First-principles data

1. Co2Ni2SiGe3 [Pm], +0.8% biaxial strain in the (001) plane: SevenNet-l3i5 (machine-learned potential) energy relative to the unstrained cell 0.860 meV/atom, mean in-plane stress, positive in tension 1.284 GPa
2. O3 W1 [Pm-3m], ε_biax = -3% in the (110) plane, all other strains zero: DFT (PBE) mean distance to the nearest neighbour 1.874 Å, shortest distance from W to its first shell of neighbours 1.860 Å, longest distance from W to its first shell of neighbours 1.889 Å
3. B2 Cd1 O6 Ti1 [R-3]: DFT (PBEsol) formation energy -2.4 eV per atom
4. Mn1 Zn4 [Im-3m], uniaxial strain ε = +2% along [001]: DFT (PBEsol) (remark: not the ground state; doubtful) net magnetic moment 0.0 μB per atom
5. Li1 Mo1 N2 [R3m], (10-10) plane strained biaxially by -1%: DFT (PBEsol) calculated band gap 0.0 eV
6. hexagonal perovskite CsMgCl3, (0001) plane strained biaxially by -1.5%: HSE06 hybrid DFT calculated smallest direct gap 6.571 eV [lab value: unstrained CsMgCl3 (P63/mmc): band gap 8.5 eV]
7. wurtzite CdTe: GLLB-SC calculated band gap 1.3 eV [lab value: CdTe (P63mc): band gap 1.47 eV (film, UV-Vis absorption)]
8. willemite-II Si3N4 [I-43d]: SevenNet-l3i5 (machine-learned potential) bulk modulus 251 GPa [lab value: Si3N4 (β, P63/m): bulk modulus 225 GPa (ceramic, sintered with 2 wt% Al2O3 and 6 wt% Y2O3, over 99.5% dense)]